Simulation summary

## HgTl2Se2 (space group No. 55)
r²SCAN+rVV10 results
atomic volume: 30 Å³/atom

## Ga5AlCu2Fe4 (space group No. 139)
GGA-PBEsol results
atomic volume: 12 Å³/atom

## In9Au3SrBa2 (space group No. 42)
r²SCAN results
atomic volume: 27 Å³/atom

## SrRbCl3 (space group No. 62)
PET-MAD-S 1.6 (machine-learned potential) results
atomic volume: 34 Å³/atom

## Cs2FeF6 (space group P-3m1)
GGA-PBEsol results
atomic volume: 18 Å³/atom

## AuSrP (space group No. 198)
HSE results
atomic volume: 24 Å³/atom

## Cr5W4 (space group No. 139)
r²SCAN+rVV10 results
atomic volume: 13 Å³/atom

## ordered Cd0.25Hg0.75Se (space group No. 121)
GGA-PBEsol results
atomic volume: 29 Å³/atom

## Sn3TiZr4O16 (space group No. 25)
GGA-PBEsol results
atomic volume: 12 Å³/atom

## NiRh2S4 (space group Fd-3m)
optB88-vdW results
atomic volume: 17 Å³/atom

## Rh3ZrTi2 (space group No. 123)
MACE-MPA-0 (machine-learned potential) results
atomic volume: 16 Å³/atom

## Ru2TiTa (space group No. 123)
r²SCAN results
atomic volume: 15 Å³/atom

## ordered Ba0.5Ca0.5As (space group No. 187)
PET-OMat-S+D3(BJ) (machine-learned potential) results
atomic volume: 31 Å³/atom

## Zn3Cd2S3Se2 (space group Immm)
GGA-PBEsol results
atomic volume: 18 Å³/atom

## Sn2Zn2Ag3CuS8 (space group No. 1)
GGA-PBEsol results
atomic volume: 22 Å³/atom

## FeCa3N3 (space group No. 63)
GGA-PBEsol results
atomic volume: 15 Å³/atom

## galena (lead monosulfide)
r²SCAN+rVV10 results
atomic volume: 26 Å³/atom
measured: volume = 26.06 Å³/atom (250 K, diffraction)

## Co3PtSi2 (space group No. 26)
GGA-PBEsol results
atomic volume: 11 Å³/atom

## Pb2AgCa (space group No. 129)
PET-OMat-S (machine-learned potential) results
atomic volume: 27 Å³/atom

## Al3NiRh2 (space group No. 123)
HSE results
atomic volume: 13 Å³/atom

## Hf2MoGe2 (space group P4/mbm)
PET-OMat-S (machine-learned potential) results
atomic volume: 18 Å³/atom

## Sn2AuSb (space group No. 160)
MACE-MPA-0 (machine-learned potential) results
atomic volume: 27 Å³/atom

## HfTiO4 (space group I41md)
LDA results
atomic volume: 11 Å³/atom

## WCo2Ge2 (space group No. 69)
SevenNet-l3i5 (machine-learned potential) results
atomic volume: 14 Å³/atom